Calculated properties

* MoSeTe (P-6m2): vdW-DF lowest optical-branch frequency at the BZ center (negative for an imaginary mode) 23.35 1/cm
* MgMnTe2 (P-4m2), +1.2% uniaxial deformation along [001]: DFT (r2SCAN) largest local magnetic moment (spin contribution) 4.365 μB
* cubic YOF (F-43m): DFT (PBEsol) ΔE (vs. P4/nmm phase) 38.61 meV per atom
* InScMn2O6 (P-3m1), (0001) plane strained biaxially by -3.6%: DFT (LDA) largest local magnetic moment (spin contribution) 3.479 μB
* GaP (R-3m), (11-20) plane strained biaxially by +1%: r2SCAN+D4 lowest optical-branch frequency at the BZ center (negative for an imaginary mode) 77.91 1/cm, average high-frequency dielectric constant 11.03, long-wavelength index of refraction (isotropic average) 3.321 [observed: unstrained GaP (F-43m): electronic permittivity 8.9 (far-infrared ellipsometry); unstrained GaP (sphalerite, F-43m): refractive index 3.2]
* Ni2AuSn (Cmcm), +2.4% uniaxial deformation along [100]: DFT (PBEsol) N(E) within ~0.2 eV of EF 0.538 states/eV per atom, strain energy Es 0.876 meV per atom, uniaxial stress σ (positive in tension) 0.939 GPa
* GeInSbSe4, ultrathin sheet: rSCAN (remark: doubtful) electron affinity 5.16 eV
* Hg4S3Se (P3m1): Stillinger-Weber (force field) elastic constant C44 20.44 GPa
* wurtzite ZnO, +2% uniaxial deformation along [11-20], cell otherwise fixed: DFT (PBE) strain energy Es 2.661 meV per atom, uniaxial stress σ (positive in tension) 3.675 GPa
* HfAu2 (I4/mmm), at 2 GPa: DFT (PBEsol) (remark: without LO-TO splitting) highest phonon wavenumber at q = 0 (without LO–TO splitting) 152 1/cm
* hexagonal Rb3Sb (P6_3/mmc), -4.5% uniaxial deformation along [1-100]: revPBE+D3 strain energy Es 4.915 meV per atom, uniaxial stress σ (positive in tension) -0.712 GPa
* cubic perovskite PbSnO3: DFT (LDA) K0 177 GPa
* monoclinic CoGe, (001) plane strained biaxially by -0.8%: DFT (PBEsol) d_max from Ge to its first coordination shell 2.462 Å, lattice strain Δd/d0 of the (001) planes 0.540 %
* MnCd (Pm-3m): RPBE (remark: not the ground state) elastic constant C12 59.19 GPa, elastic constant C44 56.36 GPa, largest local magnetic moment (spin contribution) 3.883 μB, polycrystalline Poisson's ratio ν (Hill average) 0.331
* Pd3Al7 (Im-3m): MACE-MPA-0 (machine-learned potential) mean atomic volume 16.8 Å^3/atom
* Ti3PtS8 (R-3m): DFT (PBE) formation enthalpy -0.98 eV per atom